First-principles data

α-TeO2 by DFT-r2SCAN => volume 14.9 Å3/atom; vs measured: volume 14.70 Å³/atom (diffraction)
tetragonal BaAl4 (space group I4/mmm, no. 139), +3% (001) biaxial strain by SevenNet-l3i5 (machine-learned potential) => volume 24.6 Å3/atom
cubic Mg3CuO4 (space group Pm-3m, no. 221), -1% (001) biaxial strain by PET-OMat-S (machine-learned potential) => volume 9.5 Å3/atom
TiTaGe2 (space group Pmm2) by PW91 => volume 16.7 Å3/atom
cubic TiNbCu4 (space group F-43m, no. 216), +3% (001) biaxial strain by DFT (LDA) => volume 13.1 Å3/atom
rhombohedral Mn3Co2O5 (space group R-3m, no. 166), -0.75% (11-20) biaxial strain by rigid-ion Morse (force field) => volume 10.3 Å3/atom
orthorhombic La2AuGe3Si3 (space group Amm2, no. 38), at 1 gigapascals by DFT-PBEsol => volume 20.8 Å3/atom
orthorhombic Ta2O5 (space group Pmm2, no. 25) by DFT (LDA) => volume 11.9 Å3/atom; vs measured: Ta2O5 (Pmmm): volume 12.73 Å³/atom (diffraction)
monoclinic KNaTiO3 (space group C2/c, no. 15), ε_[010] = +3%, uniaxial by PET-OMAD-S (machine-learned potential) => volume 14.4 Å3/atom
cubic TiSi2 (space group Fm-3m, no. 225) by PW91 => volume 17.9 Å3/atom; vs measured: TiSi2 (Fddd): volume 14.14 Å³/atom (diffraction)
tetragonal K2BaGeO4 (space group I-4, no. 82) by DFT-PBEsol => volume 19.9 Å3/atom
trigonal WNbS2Se2 (space group P3m1, no. 156), +2.4% (0001) biaxial strain by PBE+D3(BJ) => volume 20.1 Å3/atom